DFT results

Sn3PdY3 [C2/m] by r2SCAN meta-GGA => bulk modulus 79 GPa
Sn2Pt9Rh [P4/mmm] by r2SCAN meta-GGA => bulk modulus 229 GPa
Rh2Ca2Sb [C2/c] by r2SCAN meta-GGA => bulk modulus 79 GPa
LaPtAl2 [Cmcm] by r2SCAN meta-GGA => bulk modulus 90 GPa
tetragonal VLaO4 by r2SCAN meta-GGA => bulk modulus 115 GPa [measured: VLaO4 (I41/amd): bulk modulus 93 GPa (nanostructure, high-pressure XRD)]
MnZn4S5 [P3m1] by r2SCAN meta-GGA => bulk modulus 74 GPa
Au2Pd3Sc [Cmmm] by r2SCAN meta-GGA => bulk modulus 159 GPa
Al5TaTi2 [I4/mmm] by r2SCAN meta-GGA => bulk modulus 131 GPa